When the (11-20) surface of PtCuAl4 [R-3m] (8.2 Å film) is calculated with r2SCAN+SOC, the N(E) within ~0.2 eV of E_F is 0.394 states/eV per atom.

When a (010) slab of MoPt2-type Pt2V [Immm, #71] (7.6 Å thick film) is calculated with DFT-PBEsol, the N(E) within ~0.2 eV of E_F is 1.125 states/eV per atom.

When tetragonal SnNiAu [I4/mmm, #139] is calculated with DFT (LDA), the N(E) within ~0.2 eV of E_F is 0.674 states/eV per atom.

We ran r2SCAN+rVV10 on Bi-I (remark: doubtful) and found that its N(E) within ~0.2 eV of E_F is 0.056 states/eV per atom.

When a (11-20) slab of rhombohedral W2NbHfC3 [R3m, #160] (4.7 Å thick film) is calculated with DFT-PBE, the N(E) within ~0.2 eV of E_F is 0.578 states/eV per atom.

We ran DFT-PBEsol on the (100) surface of TaWN2 [Imm2] (5.8 Å film) and found that its N(E) within ~0.2 eV of E_F is 0.609 states/eV per atom.

When a (010) slab of monoclinic SnIn3 [Cm, #8] (5.5 Å thick film) is calculated with DFT-PBE, the N(E) within ~0.2 eV of E_F is 0.708 states/eV per atom.

When monoclinic CuBe3 [C2/m, #12] is calculated with DFT-PBEsol, the N(E) within ~0.2 eV of E_F is 0.156 states/eV per atom.

When InMnNi2 (Fm-3m) is measured, the ordered moment is 3.7 μB (for Mn, 15 K, XMCD). When L21 InMnNi2 is calculated with RPBE, the N(E) within ~0.2 eV of E_F is 0.661 states/eV per atom, the average electron speed at the Fermi level is 4.672 10⁵ m/s, the spin polarisation of the electronic states near the Fermi level is -35.50 % and the largest atomic spin magnetic moment is 3.652 μB.